DFT (r2SCAN) run on TiHf2NbC4 (Pmm2) finished: density ρ = 9.771 g/cm³, average distance from each atom to its closest neighbor = 2.236 Å, unit-cell edge length a = 3.198 Å, cell length b = 4.529 Å, unit-cell edge length c = 6.403 Å, mean distance d_avg of the 6 nearest atoms from the Hf site = 2.285 Å
DFT (r2SCAN) run on CsNbS2 (P-6m2) finished: density ρ = 5.316 g/cm³, average distance from each atom to its closest neighbor = 2.746 Å, unit-cell edge length a = 3.531 Å, unit-cell edge length c = 8.385 Å, mean distance d_avg of the 14 nearest atoms from the Cs site = 3.555 Å
DFT (r2SCAN) run on Sc2TiNb3Mo3Ga3 (Cmm2) finished: density ρ = 7.428 g/cm³, average distance from each atom to its closest neighbor = 2.757 Å, unit-cell edge length a = 4.709 Å, cell length b = 14.10 Å, unit-cell edge length c = 6.152 Å, Ti–neighbour distance averaged over the 14 closest atoms = 3.001 Å
DFT (r2SCAN) run on ε-FeSi (P213) finished: density ρ = 6.532 g/cm³, average distance from each atom to its closest neighbor = 2.254 Å, unit-cell edge length a = 4.403 Å, mean distance d_avg of the 13 nearest atoms from the Fe site = 2.518 Å; vs measured: density 6.1 g/cm³ (cubic, 298 K), a = 4.483 Å
DFT (r2SCAN) run on CdAu2Al (P4/mmm) finished: density ρ = 12.53 g/cm³, average distance from each atom to its closest neighbor = 2.860 Å, unit-cell edge length a = 4.918 Å, unit-cell edge length c = 2.921 Å, mean distance d_avg of the 8 nearest atoms from the Cd site = 2.860 Å
HSE06+D3 run on tetradymite-type Te2Bi2Se (R-3m) finished: density ρ = 7.668 g/cm³, average distance from each atom to its closest neighbor = 3.040 Å, unit-cell edge length a = 4.290 Å, unit-cell edge length c = 30.65 Å, mean distance d_avg of the 6 nearest atoms from the Bi site = 3.058 Å; vs measured: density 7.5 g/cm³ (kawazulite), a = 4.284, c = 29.669 Å (X-ray diffraction)
r2SCAN+rVV10 run on VWS2Te2 (P3m1) finished: density ρ = 7.082 g/cm³, average distance from each atom to its closest neighbor = 2.498 Å, unit-cell edge length a = 3.371 Å, unit-cell edge length c = 13.20 Å, mean distance d_avg of the 3 nearest atoms from the V site = 2.353 Å
DFT (r2SCAN) run on SnO2 (Pnma) finished: density ρ = 7.182 g/cm³, average distance from each atom to its closest neighbor = 2.094 Å, unit-cell edge length a = 7.804 Å, cell length b = 3.329 Å, unit-cell edge length c = 5.365 Å, Sn–neighbour distance averaged over the 7 closest atoms = 2.142 Å; vs measured: SnO2 (P42/mnm): density 6.95 g/cm³ (298 K)
DFT (r2SCAN) run on LiAgGa2Se3Te (P1) finished: density ρ = 5.026 g/cm³, average distance from each atom to its closest neighbor = 2.492 Å, unit-cell edge length a = 5.988 Å, cell length b = 6.124 Å, unit-cell edge length c = 6.961 Å, mean distance d_avg of the 4 nearest atoms from the Ga site = 2.473 Å
DFT (r2SCAN) run on Y2S3 (C2/m) finished: density ρ = 3.511 g/cm³, average distance from each atom to its closest neighbor = 2.716 Å, unit-cell edge length a = 6.862 Å, cell length b = 11.86 Å, unit-cell edge length c = 6.758 Å, β angle of the conventional unit cell = 109.5 degrees; vs measured: Y2S3 (monoclinic, P21/m): density 3.87 g/cm³ (theoretical density)
DFT (r2SCAN) run on ZrNiZnAl (P-3m1) finished: density ρ = 6.470 g/cm³, average distance from each atom to its closest neighbor = 2.546 Å, unit-cell edge length a = 4.216 Å, unit-cell edge length c = 8.080 Å, mean distance d_avg of the 11 nearest atoms from the Zn site = 2.757 Å
DFT (r2SCAN) run on Ba6SrCa2Zn3 (Cmm2) finished: density ρ = 3.714 g/cm³, average distance from each atom to its closest neighbor = 3.493 Å, unit-cell edge length a = 5.686 Å, cell length b = 17.10 Å, unit-cell edge length c = 10.93 Å, Sr–neighbour distance averaged over the 4 closest atoms = 3.320 Å
DFT (r2SCAN) run on Pt5ZnSe (P4/mmm) finished: density ρ = 16.56 g/cm³, average distance from each atom to its closest neighbor = 2.650 Å, unit-cell edge length a = 3.921 Å, unit-cell edge length c = 7.306 Å, mean first-shell distance at the Pt site = 2.738 Å
DFT (r2SCAN) run on InB4P3As2 (I-4m2) finished: density ρ = 4.264 g/cm³, average distance from each atom to its closest neighbor = 2.096 Å, unit-cell edge length a = 3.197 Å, unit-cell edge length c = 30.54 Å, mean distance d_avg of the 4 nearest atoms from the B site = 1.977 Å
hybrid DFT (HSE06) run on RbKPdCl4 (Pmmm) finished: density ρ = 2.749 g/cm³, average distance from each atom to its closest neighbor = 2.608 Å, unit-cell edge length a = 4.278 Å, cell length b = 7.129 Å, unit-cell edge length c = 7.382 Å, mean shortest distance from Cl to any other atom = 2.311 Å
hybrid DFT (HSE06) run on MgIn4As4Se (R3m) finished: density ρ = 5.074 g/cm³, average distance from each atom to its closest neighbor = 2.621 Å, unit-cell edge length a = 4.303 Å, unit-cell edge length c = 52.78 Å, mean distance d_avg of the 4 nearest atoms from the In site = 2.640 Å